How well do first-principles methods describe hodgkinsonite (Zn2MnSiO4(OH)2)?

Density
- expt.: 3.9 g/cm³ (hodgkinsonite)
- expt.: 3.95 g/cm³ (hodgkinsonite)
- expt.: 3.91 g/cm³ (hodgkinsonite, monoclinic, specific gravity of mineral)
- expt.: 4.08 g/cm³ (hodgkinsonite, calculated from X-ray cell)
- calculated, r²SCAN+U: 4.09 g/cm³

Volume
- expt.: 10.60 Å³/atom (diffraction)
- calculated, r²SCAN+U: 10.56 Å³/atom